With DFT (PBEsol), we obtain for Ba4SnF10 (I4/m) a cell volume per atom of 18.8 A^3/atom. With AM05, we obtain for AgGaSTe (I212121) a cell volume per atom of 25.7 A^3/atom. Calculations on TiRh2Si (I4/mmm) with MACE-MPA-0 (machine-learned potential) yield a cell volume per atom of 13.9 A^3/atom. Calculations on Cd2MgZnO4 (P1) with MACE-MPA-0 (machine-learned potential) yield a cell volume per atom of 14.5 A^3/atom. Calculations on CsRbAg6Te3S (Cm) with DFT (PBEsol) yield a cell volume per atom of 33.9 A^3/atom. Calculations on Mg4CuIn (C2/c) with DFT (r2SCAN) yield a cell volume per atom of 20.7 A^3/atom. Calculations on VMn2Zn (P4/mmm) with DFT (r2SCAN) (remark: doubtful) yield a cell volume per atom of 14.0 A^3/atom. Calculations on Mg2VI6 (P-31m) with PET-OMat-S+D3(BJ) (machine-learned potential) yield a cell volume per atom of 32.4 A^3/atom. With PET-MAD-S 1.6 (machine-learned potential), we obtain for HfTi2Sb (Cmcm) a cell volume per atom of 19.5 A^3/atom. Calculations on Hg2GeSiP4 (I-4) with DFT (LDA) yield a cell volume per atom of 21.1 A^3/atom. Calculations on Sc3PtGa2Al3 (P-62m) with DFT (PBEsol) yield a cell volume per atom of 17.3 A^3/atom. When TiPt (Pm-3m) is measured, the volume is 16.26 Å³/atom (diffraction). With MEAM (force field), we obtain for TiPt (P4/mmm) a cell volume per atom of 15.8 A^3/atom. Calculations on BaCu2Si (C2/m) with HISS yield a cell volume per atom of 21.6 A^3/atom. Calculations on Pd5Ag2Cu2Sn3 (Imm2) with DFT (r2SCAN) yield a cell volume per atom of 16.3 A^3/atom. Calculations on ZrTi5Ge3 (Amm2) with DFT (PBEsol) yield a cell volume per atom of 16.6 A^3/atom. With DFT (r2SCAN), we obtain for TiAuZnAl (P2/m) a cell volume per atom of 15.6 A^3/atom.